We ran HSE06 on monoclinic AgInCl4 in C2/m and found that its theoretical direct gap Eg,dir is 2.763 eV.
We ran GW (G0W0@PBE) on Si2GeO6 in C2 and found that its theoretical direct gap Eg,dir is 8.056 eV.
When monoclinic In2GaAlN4 in Cm is calculated with BLYP, the theoretical direct gap Eg,dir is 0.910 eV.
When unstrained NaNO2 (Imm2) is measured, the optical gap is 3.14 eV (293 K). We ran HSE06@PBE on orthorhombic NaNO2 in Imm2 (+4.5% shear strain between [001] and [100]) and found that its theoretical direct gap Eg,dir is 4.495 eV.
When BaSrTi2O6 (alloy, Pm-3m) is measured, the smallest direct gap is 3.96 eV (film, optical transmittance). When BaSrTi2O6 in Imm2 is calculated with GW (G0W0@PBE), the theoretical direct gap Eg,dir is 3.554 eV.
We ran PBEsol on tetragonal NaLaTi2O6 in I-42m (-2.25% uniaxial strain along [001], other dimensions held) and found that its theoretical direct gap Eg,dir is 2.094 eV.
When monoclinic B2NP in Cm (-1.5% biaxial strain in the (001) plane) is calculated with PBE, the theoretical direct gap Eg,dir is 1.198 eV.
When hexagonal W3MoSe8 in P-6m2 (-3% biaxial strain in the (0001) plane, other dimensions held) is calculated with HSE06@PBE, the theoretical direct gap Eg,dir is 2.109 eV.
We ran HSEsol on tetragonal K2CdSiSe4 in I-4 (+1.5% uniaxial strain along [110], other dimensions held) and found that its theoretical direct gap Eg,dir is 2.780 eV.
In experiments on AlN (F-43m), the smallest direct gap is 5.93 eV (film, spectroscopic ellipsometry). When layered hexagonal AlN (-2.4% uniaxial strain along [0001]) is calculated with LDA, the theoretical direct gap Eg,dir is 3.449 eV.
We ran HSE06 on a sheet of WSeTe and found that its theoretical direct gap Eg,dir is 1.822 eV.
When tetragonal HfZr2SnS8 in I-4 (at 1 GPa) is calculated with PBEsol, the theoretical direct gap Eg,dir is 1.059 eV.
We ran r2SCAN+D3(BJ) on ZnB2I8 in P-3m1 and found that its theoretical direct gap Eg,dir is 0.637 eV.
We ran PW91 on ScIn3O6 in Cm (on the lattice of ScGa3O6) and found that its theoretical direct gap Eg,dir is 1.270 eV.
We ran PBEsol on monoclinic GaIn3O6 in Cm and found that its theoretical direct gap Eg,dir is 1.044 eV.
We ran PBE0 on orthorhombic Al2Se2ClBr in Pmm2 (+1.2% biaxial strain in the (001) plane) and found that its theoretical direct gap Eg,dir is 3.021 eV.
When unstrained CsI (Pm-3m) is measured, the band gap is 6.2 eV. When cubic CsI in Pm-3m (on the lattice of CsBr) is calculated with PBE+D3(BJ), the theoretical direct gap Eg,dir is 4.046 eV.
In the lab, unstrained ZnS (2H, P63mc) shows a band gap of 3.91 eV (2 K, gap at Gamma). We ran HSE06@PBE on wurtzite ZnS in P63mc (+0.5% uniaxial strain along [0001]) and found that its theoretical direct gap Eg,dir is 3.182 eV.
We ran r²SCAN on monoclinic Pb3S2Se in C2/m and found that its theoretical direct gap Eg,dir is 0.725 eV.
We ran PW91 on rhombohedral Sn4S7Se in R3m (+2.4% biaxial strain in the (0001) plane) and found that its theoretical direct gap Eg,dir is 0.864 eV.
When a two-dimensional (2D) nanosheet of NaSbSeTe (-2.4% uniaxial strain along a shortest lattice vector) is calculated with HSEsol, the theoretical direct gap Eg,dir is 0.431 eV.
When tetragonal GeS2 in I-42d (+1% uniaxial strain along [110]) is calculated with PBE, the theoretical direct gap Eg,dir is 2.588 eV.
We ran PBE on tetragonal Sr2ScNbO6 in P4/mmm and found that its theoretical direct gap Eg,dir is 0.952 eV.
When trigonal In4Se3S in P3m1 (+0.75% biaxial strain in the (0001) plane) is calculated with HSE06@PBE, the theoretical direct gap Eg,dir is 0.962 eV.
We ran HSE06 on cubic AgAl5S8 in F-43m (at 9 GPa) and found that its theoretical direct gap Eg,dir is 2.581 eV.
As measured, unstrained SiC (3C, F-43m) has a smallest direct gap of 6.0 eV (298 K). When 2H-SiC in P63mc (-1.2% uniaxial strain along [1-100]) is calculated with PBEsol, the theoretical direct gap Eg,dir is 3.845 eV.
When unstrained ZrTiO4 (alloy, Pbcn) is measured, the band gap is 3.65 eV (diffuse reflectance at room temperature). We ran LDA on monoclinic ZrTiO4 in Cm (+2% biaxial strain in the (001) plane) and found that its theoretical direct gap Eg,dir is 2.717 eV.
We ran GLLB-SC on scheelite-type ZrSiO4 and found that its theoretical direct gap Eg,dir is 7.467 eV.
We ran r2SCAN+rVV10 on zinc blende SiGe and found that its theoretical direct gap Eg,dir is 2.188 eV.
We ran PBE on tetragonal Sr2ZrPbO6 in P4/mmm and found that its theoretical direct gap Eg,dir is 0.841 eV.
We ran AM05 on MgHfO3 in Pm-3m and found that its theoretical direct gap Eg,dir is 1.248 eV.
We ran PBE+D3(BJ) on W3MoS4Se4 in P3m1 (+2.4% uniaxial strain along [1-100], other dimensions held) and found that its theoretical direct gap Eg,dir is 1.031 eV.